Computed values

compound  symmetry  theory  result  measured
GeSi7  Pm, No. 6  PET-OMat-S (machine-learned potential)  G_Hill 59.74 GPa; VRH-averaged elastic modulus E 144.3 GPa; Poisson's ratio (Hill) 0.207; calculated Vickers hardness (empirical relation) 9.021 GPa; longitudinal sound velocity vl (polycrystalline) 7.754 km s⁻¹; isotropic aggregate VS 4.712 km s⁻¹  -
ε-CoSi  -  PET-OMAD-S (machine-learned potential)  G_Hill 120.0 GPa; VRH-averaged elastic modulus E 305.8 GPa; second-order elastic constant C11 380.4 GPa; second-order elastic constant C12 148.8 GPa; second-order elastic constant C44 122.9 GPa; Poisson's ratio (Hill) 0.275  C11 345.3 GPa (single crystal, 300 K), C12 131.3 GPa (single crystal, 300 K), C44 115.9 GPa (single crystal, 300 K)